DFT results

| Crystal | Space group | System | Method | Remark | Result | observed |
|---|---|---|---|---|---|---|
| alpha-Sn | Fd-3m | - | rev-vdW-DF2 | - | polycrystalline Poisson's ratio ν (Hill average) 0.254; Vickers hardness HV from an empirical formula 2.962 GPa; vL (polycrystal) 3.362 km/s; aggregate shear-wave velocity VS 1.930 km/s; ΘD (elastic) 190.8 K | Debye temperature = 210 K (gray); Sn (I41/amd): Poisson's ratio = 0.33 (293 K, annealed), Vickers hardness = 0.05 GPa, longitudinal speed of sound = 3380 m/s (293 K), transverse speed of sound = 1594 m/s (293 K) |
| cubic intermetallic La3Pb | Pm-3m | - | DFT-PBEsol | - | polycrystalline Poisson's ratio ν (Hill average) 0.276; vL (polycrystal) 3.071 km/s; aggregate shear-wave velocity VS 1.709 km/s; ΘD (elastic) 180.5 K | - |
| cubic nickel aluminum oxide (Ni2AlO4) | Fd-3m | - | DFT-PBE | - | polycrystalline Poisson's ratio ν (Hill average) 0.393; vL (polycrystal) 7.139 km/s; aggregate shear-wave velocity VS 3.002 km/s; ΘD (elastic) 473.4 K | - |
| cubic beryllium telluride (BeTe) | F-43m | - | DFT-PBE | - | polycrystalline Poisson's ratio ν (Hill average) 0.211; vL (polycrystal) 4.724 km/s; aggregate shear-wave velocity VS 2.859 km/s; ΘD (elastic) 331.9 K | - |
| cubic GaAs | - | - | DFT (LDA) | - | polycrystalline Poisson's ratio ν (Hill average) 0.255; Vickers hardness HV from an empirical formula 6.708 GPa; vL (polycrystal) 5.013 km/s; aggregate shear-wave velocity VS 2.874 km/s; ΘD (elastic) 337.6 K | Poisson's ratio = 0.24, Knoop hardness = 7.35 GPa (300 K), longitudinal speed of sound = 5.15 km/s (acoustic velocity for backward Brillouin scattering), transverse speed of sound = 3.35 km/s (300 K), Debye temperature = 344 K (zincblende, 300 K) |
| half-Heusler ZrPdSn | - | - | revPBE | - | polycrystalline Poisson's ratio ν (Hill average) 0.294; vL (polycrystal) 4.837 km/s; aggregate shear-wave velocity VS 2.612 km/s; ΘD (elastic) 309.5 K | - |
| cubic CaSiO3 | Pm-3m | with the lattice vectors of PbSiO3 | revPBE | - | polycrystalline Poisson's ratio ν (Hill average) 0.162; vL (polycrystal) 8.396 km/s; aggregate shear-wave velocity VS 5.330 km/s; ΘD (elastic) 789.9 K | unstrained CaSiO3 (wollastonite, P-1): longitudinal speed of sound = 7.48 km/s, transverse speed of sound = 4.26 km/s, Debye temperature = 594 K (from elastic constants) |
| cubic AlP | - | - | PBE+D3(BJ) | - | polycrystalline Poisson's ratio ν (Hill average) 0.268; Vickers hardness HV from an empirical formula 7.099 GPa; vL (polycrystal) 7.954 km/s; aggregate shear-wave velocity VS 4.479 km/s; ΘD (elastic) 541.8 K | Knoop hardness = 500 kgf/mm² (zincblende), Debye temperature = 687 K (300 K) |
| Ag | Fm-3m | - | DFT-PBE | - | polycrystalline Poisson's ratio ν (Hill average) 0.362; vL (polycrystal) 3.586 km/s; aggregate shear-wave velocity VS 1.668 km/s; ΘD (elastic) 214.1 K | Poisson's ratio = 0.367 (fcc), longitudinal speed of sound = 3640 m/s (fcc, 293 K), transverse speed of sound = 1.61 km/s (isotropic), Debye temperature = 225 K (fcc) |
| spinel Sn3N4 | - | - | DFT-PBE | - | polycrystalline Poisson's ratio ν (Hill average) 0.254; Vickers hardness HV from an empirical formula 14.14 GPa; vL (polycrystal) 6.295 km/s; aggregate shear-wave velocity VS 3.615 km/s; ΘD (elastic) 500.2 K | nanoindentation hardness = 13 GPa (polycrystal, load 0.003 N, nanoindentation) |
| cubic zirconium carbide (ZrC) | Fm-3m | with the lattice vectors of ZrN | DFT-PBE | - | polycrystalline Poisson's ratio ν (Hill average) 0.229; vL (polycrystal) 8.833 km/s; aggregate shear-wave velocity VS 5.236 km/s; ΘD (elastic) 749.8 K | unstrained ZrC (Fm-3m): longitudinal speed of sound = 8.24 km/s (298 K); unstrained ZrC (NaCl type, Fm-3m): Debye temperature = 690 K (from elastic constants); unstrained ZrC (face-centred cubic, Fm-3m): Poisson's ratio = 0.2 |
| ReO3-type ScF3 | - | - | DFT-PBEsol | - | polycrystalline Poisson's ratio ν (Hill average) 0.306; vL (polycrystal) 7.682 km/s; aggregate shear-wave velocity VS 4.059 km/s; ΘD (elastic) 533.8 K | - |
| cubic barium tantalum oxide (BaTaO3) | Pm-3m | - | DFT-PBEsol | - | polycrystalline Poisson's ratio ν (Hill average) 0.288; vL (polycrystal) 6.031 km/s; aggregate shear-wave velocity VS 3.289 km/s; ΘD (elastic) 457.4 K | - |
| cubic cadmium scandium oxide (CdSc2O4) | Fd-3m | - | DFT-PBE | - | polycrystalline Poisson's ratio ν (Hill average) 0.322; vL (polycrystal) 6.763 km/s; aggregate shear-wave velocity VS 3.467 km/s; ΘD (elastic) 486.7 K | - |
| cubic GeTe | Fm-3m | - | DFT-r2SCAN | - | polycrystalline Poisson's ratio ν (Hill average) 0.162; vL (polycrystal) 4.255 km/s; aggregate shear-wave velocity VS 2.704 km/s; ΘD (elastic) 296.4 K | GeTe (R3m): Poisson's ratio = 0.27 (resonant ultrasound spectroscopy at room temperature), longitudinal speed of sound = 3437 m/s, Debye temperature = 166 K (calorimetric, from liquid-helium-range heat capacity); GeTe (rhombohedral, R3m): transverse speed of sound = 1.959 km/s (ceramic, 300 K, ultrasonic flaw detector) |
| rock-salt BaS | Fm-3m | - | DFT-PBE | - | polycrystalline Poisson's ratio ν (Hill average) 0.250; vL (polycrystal) 4.223 km/s; aggregate shear-wave velocity VS 2.438 km/s; ΘD (elastic) 249.6 K | - |
| cubic manganese antimonide (Mn3Sb) | Pm-3m | - | DFT-PBE | - | polycrystalline Poisson's ratio ν (Hill average) 0.274; vL (polycrystal) 5.876 km/s; aggregate shear-wave velocity VS 3.280 km/s; ΘD (elastic) 451.6 K | - |
| cubic BaMoO3 | - | - | DFT-PBEsol | - | polycrystalline Poisson's ratio ν (Hill average) 0.289; vL (polycrystal) 6.742 km/s; aggregate shear-wave velocity VS 3.672 km/s; ΘD (elastic) 518.3 K | - |
| galena (PbS) | Fm-3m | - | revTPSS | - | polycrystalline Poisson's ratio ν (Hill average) 0.277; vL (polycrystal) 3.647 km/s; aggregate shear-wave velocity VS 2.025 km/s; ΘD (elastic) 225.9 K | Poisson's ratio = 0.28 (300 K, ultrasonic pulse-echo), longitudinal speed of sound = 3460 m/s, or 3.46 km/s (NaCl type), transverse speed of sound = 1900 m/s, or 1.9 km/s (300 K, ultrasonic pulse-echo), Debye temperature = 229 K (from elastic constants) |
| GaP | F-43m | on the lattice of InP | DFT-PBE | doubtful | polycrystalline Poisson's ratio ν (Hill average) -0.052 | unstrained GaP (zincblende, F-43m): Poisson's ratio = 0.307 |
| germanane (GeH) | P-3m1 | - | rev-vdW-DF2 | doubtful: two programs disagree under rev-vdW-DF2 | polycrystalline Poisson's ratio ν (Hill average) 0.189 | - |
| half-Heusler ScNiBi | - | - | DFT-PBEsol | - | polycrystalline Poisson's ratio ν (Hill average) 0.252; vL (polycrystal) 4.518 km/s; aggregate shear-wave velocity VS 2.600 km/s; ΘD (elastic) 319.1 K | - |
| cubic perovskite PbHfO3 | - | - | DFT-PBEsol | - | polycrystalline Poisson's ratio ν (Hill average) 0.281; vL (polycrystal) 5.418 km/s; aggregate shear-wave velocity VS 2.988 km/s; ΘD (elastic) 412.8 K | - |
| rock-salt MgSe | Fm-3m | - | DFT-PBE | - | polycrystalline Poisson's ratio ν (Hill average) 0.222; vL (polycrystal) 5.322 km/s; aggregate shear-wave velocity VS 3.182 km/s; ΘD (elastic) 380.7 K | - |
| zinc-blende CdS | F-43m | - | BLYP | - | polycrystalline Poisson's ratio ν (Hill average) 0.331; vL (polycrystal) 4.018 km/s; aggregate shear-wave velocity VS 2.021 km/s; ΘD (elastic) 223.1 K | CdS (P63mc): Poisson's ratio = 0.38, longitudinal speed of sound = 4.47 km/s, Debye temperature = 210 K (300 K); CdS (wurtzite, P63mc): transverse speed of sound = 1.84 km/s |
| cubic cadmium carbide (Cd2C) | Fm-3m | - | DFT (LDA) | - | polycrystalline Poisson's ratio ν (Hill average) 0.332; vL (polycrystal) 4.493 km/s; aggregate shear-wave velocity VS 2.255 km/s; ΘD (elastic) 300.8 K | - |
| alpha-cristobalite SiO2 | P41212 | - | DFT-PBE | doubtful | polycrystalline Poisson's ratio ν (Hill average) -0.195 | Poisson's ratio = -0.166 (low cristobalite) |
| diamond-cubic Ge | Fd-3m | - | DFT-PBE | - | polycrystalline Poisson's ratio ν (Hill average) 0.204; Vickers hardness HV from an empirical formula 6.578 GPa; vL (polycrystal) 4.846 km/s; aggregate shear-wave velocity VS 2.954 km/s; ΘD (elastic) 336.0 K | Poisson's ratio = 0.26 (296 K), Knoop hardness = 7.65 GPa, longitudinal speed of sound = 5.18 km/s (293 K), transverse speed of sound = 3.1 km/s (293 K), Debye temperature = 362 K (value at 0 K) |
| rock-salt NaCl | - | - | DFT-PBEsol | - | polycrystalline Poisson's ratio ν (Hill average) 0.255; vL (polycrystal) 4.590 km/s; aggregate shear-wave velocity VS 2.633 km/s; ΘD (elastic) 310.5 K | Poisson's ratio = 0.25 (rock salt), longitudinal speed of sound = 4780 m/s, transverse speed of sound = 2.58 km/s (halite), Debye temperature = 306 K (from elastic constants, from Voigt-Reuss-Hill speeds of measured elastic constants) |
| cubic rubidium hydride (RbH) | Fm-3m | with the lattice vectors of CsH | DFT-PBE | - | polycrystalline Poisson's ratio ν (Hill average) 0.110; vL (polycrystal) 2.463 km/s; aggregate shear-wave velocity VS 1.631 km/s; ΘD (elastic) 165.2 K | - |
| Cs2SnI6 double perovskite | - | - | revPBE | - | polycrystalline Poisson's ratio ν (Hill average) 0.284; vL (polycrystal) 1.298 km/s; aggregate shear-wave velocity VS 0.713 km/s; ΘD (elastic) 61.87 K | - |
| bcc Fe | Im-3m | Fmmm symmetry prior to relaxation | DFT-PBE | - | polycrystalline Poisson's ratio ν (Hill average) 0.311; vL (polycrystal) 6.093 km/s; aggregate shear-wave velocity VS 3.190 km/s; ΘD (elastic) 472.8 K | Poisson's ratio = 0.28 (α, bcc), longitudinal speed of sound = 5950 m/s (298 K, electrolytic iron), transverse speed of sound = 3.2 km/s (isotropic average), Debye temperature = 457 K (bcc, 0 K, calorimetric) |